Simulation summary

Experiment gives ZrTe2 (P-3m1) a formation enthalpy of -294.1 kJ/mol (powder, 298.15 K, fluorine combustion calorimetry). ZrTe2 (zirconium telluride) in Cmc21 was studied in PET-MAD-S 1.6 (machine-learned potential) (remark: doubtful: it includes the strain energy of another functional's geometry), where its formation energy from the elements equals -1.04 eV/atom. Within PET-OMat-S+D3(BJ) (machine-learned potential), ordered YSc0.5Ga0.5N2 in R3m is found to have a formation energy from the elements of -1.47 eV/atom. ClGeSbSn in Amm2 was studied in AM05, where its formation energy from the elements equals -0.16 eV/atom. GaInMgN4Sn in Pm was studied in r2SCAN, where its formation energy from the elements equals -0.39 eV/atom. Within PBE, ScAlN2 in P4/mmm is found to have a formation energy from the elements of -1.37 eV/atom. Within PBE+D3, Ag3As2Ca3P in P3 (remark: doubtful: it includes the strain energy of another functional's geometry) is found to have a formation energy from the elements of -0.87 eV/atom. Within r2SCAN, Pr2PdO4 (praseodymium palladium oxide) in I4/mmm is found to have a formation energy from the elements of -2.79 eV/atom. Within r2SCAN, ScAlO3 (scandium aluminum oxide) in R3c (remark: doubtful: it includes the strain energy of another functional's geometry) is found to have a formation energy from the elements of -3.58 eV/atom.